Calculated properties

1. Pb4Ga4GeS12 (P-42_1c, No. 114): HSE06 hybrid DFT mean atomic volume 24.6 Å3/atom; vs experiment: volume 23.43 Å³/atom (293 K, diffraction)
2. Zr2Co2Cu (C2/c): EAM (force field) (remark: doubtful: it relaxed to a cell whose proportions differ from the given one's by over 8%) mean atomic volume 15.0 Å3/atom
3. SrB2S4 (I4/m, No. 87): r2SCAN meta-GGA mean atomic volume 19.5 Å3/atom; vs experiment: SrB2S4 (R-3): volume 21.93 Å³/atom (diffraction)
4. Al (Pa-3): DFT (PBEsol) mean atomic volume 16.9 Å3/atom; vs experiment: Al (Fm-3m): volume 16.60 Å³/atom (diffraction)
5. Sr3PSb (Pmmn): HSE06 hybrid DFT mean atomic volume 34.4 Å3/atom
6. Ba3SrSn2O6 (P-3m1, No. 164): SevenNet-0 (machine-learned potential) mean atomic volume 20.6 Å3/atom
7. Ba2Cu2Cr2TeS5 (Pm, No. 6): PET-OMat-S (machine-learned potential) mean atomic volume 22.3 Å3/atom
8. C28H24N2O4Te4 (P-1, No. 2): r2SCAN+D3(BJ) mean atomic volume 11.4 Å3/atom
9. Hf3SnSe8 (R-3m, No. 166): rev-vdW-DF2 mean atomic volume 25.9 Å3/atom
10. LuC2 (C2/c, No. 15): HSE06 hybrid DFT mean atomic volume 13.0 Å3/atom
11. In3Al2Sb3As2 (Cm, No. 8), at 1 GPa: DFT (PBEsol) mean atomic volume 29.0 Å3/atom
12. Fe2In3 (P-3m1, No. 164): r2SCAN meta-GGA mean atomic volume 19.2 Å3/atom